* BaThO3 in I4/mcm: HSE06 cell volume per atom 18.3 A^3/atom; vs lab value: BaThO3 (Pm-3m): volume = 17.98 Å³/atom (diffraction)
* PdNiNa₂F₆ in R3: r2SCAN cell volume per atom 12.6 A^3/atom
* In₂Ni₇Si₈O₂₆ in P1: HSE06 cell volume per atom 10.2 A^3/atom
* Li₂V₂O₉S in Cm, nonmagnetic calculation: r²SCAN+U cell volume per atom 13.9 A^3/atom
* TiCa₄N₄ in P1̄: PBE cell volume per atom 15.9 A^3/atom; vs lab value: volume = 15.77 Å³/atom (diffraction)
* Fe₂NaO₃F in Cm: r2SCAN cell volume per atom 11.4 A^3/atom
* Ir₄Eu₃Ge₄ in I4̄3m: r2SCAN cell volume per atom 20.4 A^3/atom
* PbSe in I4₁/a: r²SCAN+rVV10 cell volume per atom 29.2 A^3/atom; vs lab value: PbSe (Fm-3m): volume = 28.45 Å³/atom (120 K, diffraction)
* CrSO₄Cl in C2/c: r²SCAN+U cell volume per atom 13.6 A^3/atom
* CdMgK₂As₂ in Ibam: HSEsol cell volume per atom 26.4 A^3/atom
* MnNaSbO₄ in P4/nmm: r²SCAN+U cell volume per atom 12.8 A^3/atom
* BiLa₃Se₃ in Cc: r²SCAN+rVV10 cell volume per atom 28.5 A^3/atom
* BiNaK₂ in P6₃/mmc: r²SCAN+rVV10 cell volume per atom 38.7 A^3/atom
* chalcopyrite GaSb₀.₅As₀.₅: r2SCAN cell volume per atom 25.6 A^3/atom
* Cu3MgBr5 in P1: r²SCAN+rVV10 cell volume per atom 24.6 A^3/atom
* hexagonal GaInO₃ in P6₃/mmc: r2SCAN cell volume per atom 11.5 A^3/atom; vs lab value: volume = 11.42 Å³/atom (diffraction)